Computed values

Compound & Space group & Case & experiment & Functional & Remark & Result \\
\hline
(112̄0)-oriented cadmium germanium nitride surface & P3m1 & t_film = 4.9 Å & - & PET-OMAD-S (machine-learned potential) & - & γ_surf 0.89 J m⁻² \\
Zr2TaC3 & P-3m1 & neutral Zr vacancy, 24-atom cell & - & DFT-PBEsol & - & D(E) averaged from about 0.4 eV below to about 0.4 eV above EF 0.301 states/eV per atom \\
CrGe₂SeS₂ & Immm & - & - & DFT (LDA) & - & magnetization M 0.67 Bohr magnetons per atom \\
Mg₃Zn₂HgO₆ & C2 & - & - & revPBE+D3(BJ) & doubtful: it includes the strain energy of another functional's geometry & formation energy from the elements -1.78 eV per atom \\
β-NaS & P63/mmc & (11-20) surface, 6.7 Å film & - & DFT-HSE06 & - & electron affinity (EA) 2.30 eV \\
B1 scandium(III) nitride & - & - & volume 11.46 Å³/atom (diffraction) & DFT-PBE & - & average volume per atom 11.5 Å³/atom \\
ScAgP₂S₆ & P3̄1c & - & - & DFT-r2SCAN & - & hole effective mass mh* harmonically averaged over directions 1.622 m_0 \\
NiCu2Al & F-43m & neutral Cu vacancy (next to 4 Cu and 4 Ni), 32-atom cell, from the pure elements & - & DFT-PBEsol & - & defect formation enthalpy ΔHf 1.32 eV \\
ordered CdS₀.₅Se₀.₅ & P3m1 & - & - & PET-OMat-S (machine-learned potential) & - & average volume per atom 28.0 Å³/atom \\
(101̄0)-oriented TiMoN₂ surface & P3̄m1 & t_film = 12.3 Å & - & DFT-PBEsol & - & mean distance to the closest neighbouring atom 2.039 angstrom; slab thickness d between the centres of the outermost atoms 10.78 angstrom; shortest interatomic distance d_min 1.927 angstrom \\
(1 1 0)-oriented ordered Hf₀.₅Zr₀.₅N surface & P4/mmm & t_film = 4.6 Å & - & DFT-PBE & - & γ_surf 1.45 J m⁻² \\
Ge2C3 & R3m & sheet, 1 layer & - & PET-OMat-S (machine-learned potential) & doubtful: it includes the strain energy of another functional's geometry & formation energy from the elements 0.79 eV per atom \\
ordered W₀.₅Mo₀.₅S₀.₅Se₁.₅ & Pmn2₁ & ultrathin sheet, 4-layer-thick film & - & DFT (LDA) & doubtful & electron affinity (EA) 4.00 eV \\
La₄BiSb₃ & Pm3̄m & Te_Bi, substitution level 1/4 & - & DFT-r2SCAN & - & substitutional energy -1.61 eV \\
alpha-quartz GeO2 & P3121 & In substituting for Ge, 1 in 9 & - & DFT-PBEsol & - & net spin magnetisation per cell 1 Bohr magnetons; largest local magnetic moment (spin contribution) 0.222 Bohr magnetons \\
(1 0 0)-oriented ditantalum pentoxide surface & Pmmn & t_film = 3.8 Å & bulk Ta2O5 (phase not stated): band gap 4.0 eV (approximate) & DFT-PBE & - & computed Eg 2.79 eV \\
BiSbSe₂Te & R3m & ultrathin sheet, 1L & - & DFT-HSE06 & doubtful & ionization potential 5.97 eV \\
(112̄0)-oriented ordered InAs₀.₆Sb₀.₄ surface & R3m & t_film = 4.4 Å & InAs0.6Sb0.4 (random alloy without CuPt ordering, F-43m): band gap 0.12 eV (film, 13 K, photoluminescence) & PBE+D3(BJ) & - & computed Eg 1.34 eV \\
ordered Sn₀.₅Ge₀.₂₅Si₀.₂₅ & Cm & - & - & DFT (LDA) & doubtful & mean Fermi speed 8.460 10⁵ m/s \\
ZrTaC₂ & P4/mmm & - & - & DFT-PBEsol & - & ρ 10.49 g/cm3; mean distance to the closest neighbouring atom 2.262 angstrom; average distance from Zr to its 6 nearest neighbors 2.272 angstrom; average distance from Ta to its 6 nearest neighbors 2.272 angstrom \\
(1 0 0)-oriented Rh₂Sn surface & Pnma & t_film = 8.3 Å & - & DFT-PBEsol & - & mean distance to the closest neighbouring atom 2.594 angstrom; slab thickness d between the centres of the outermost atoms 7.203 angstrom; shortest interatomic distance d_min 2.553 angstrom \\
(0 1 0)-oriented MgSnO₂ surface & P2₁/m & t_film = 5.3 Å & - & DFT-PBEsol & - & ionization potential 4.51 eV \\
Zr₃CN₂ & Immm & - & - & DFT-PBEsol & - & average volume per atom 12.1 Å³/atom \\
HfNb₂VO₈ & P2/m & - & - & DFT-r2SCAN & doubtful: it includes the strain energy of another functional's geometry & formation energy from the elements -3.10 eV per atom \\
(1 0 0)-oriented HgGeSe₂ surface & Pmn2₁ & t_film = 5.9 Å & - & DFT-PBEsol & - & work function φ 5.42 eV \\
gold & - & (111)-cut slab, approximately 9 Å thick, with In on the outermost Au sites & - & DFT-PBE & doubtful & D(E) averaged from about 0.2 eV below to about 0.2 eV above EF 0.384 states/eV per atom \\
Rb3Ge3BrCl2I6 & Cm & - & - & DFT-PBEsol & - & average volume per atom 36.3 Å³/atom \\
Al2CS & P3m1 & (11-20) surface, 3.4 Å film & - & DFT-PBEsol & - & mean distance to the closest neighbouring atom 1.959 angstrom; slab thickness d between the centres of the outermost atoms 1.967 angstrom; shortest interatomic distance d_min 1.855 angstrom \\
MgY₂Ge₂ & P4/mbm & - & - & DFT-PBEsol & - & cell parameter a 7.201 angstrom; unit-cell edge length c 4.189 angstrom \\
TiTeSe & - & sheet & - & DFT (LDA) & doubtful & work function φ 5.01 eV \\
ordered Cd₀.₂₅Hg₀.₂₅Zn₀.₅S & Cm & - & - & DFT-PBEsol & - & shortest interatomic distance d_min 2.311 angstrom \\
Pb₃SiC₂ & - & neutral Pb_Si in a sheet, relative to the pure elements, supercell of 24 atoms & - & DFT-PBEsol & - & defect formation enthalpy ΔHf 1.27 eV \\